Crystal & Space group & System & Theory & Average volume per atom [Å³/atom] & measured \\
\hline
Ga$_2$Al$_3$P$_5$ & I$\bar{4}$m2 & at a pressure of 3 GPa & PET-MAD-S 1.6 (machine-learned potential) & 19.7 & - \\
Sc$_3$GaN$_4$ & Pmmm & - & PBE & 11.2 & - \\
InGa$_2$As$_3$ & P6$_3$mc & - & PBEsol & 24.5 & - \\
BiInGa$_2$O$_6$ & R3 & - & PBE & 12.4 & - \\
Au$_2$NiSn$_3$ & R$\bar{3}$c & - & SevenNet-0 (machine-learned potential) & 21.7 & - \\
Sn$_2$Si$_4$C$_3$Ge$_3$ & P3m1 & +0.8% axial strain in the [1$\bar{1}$00] direction & rev-vdW-DF2 & 17.6 & - \\
CuScO$_2$ & P$\bar{6}$m2 & - & MACE-MPA-0 (machine-learned potential) & 12.4 & CuScO2 (P63/mmc): volume 12.79 Å³/atom (250 K, diffraction) \\
ZrSe3 & P21/m & - & r2SCAN+D3(BJ) & 24.0 & volume 23.89 Å³/atom (diffraction) \\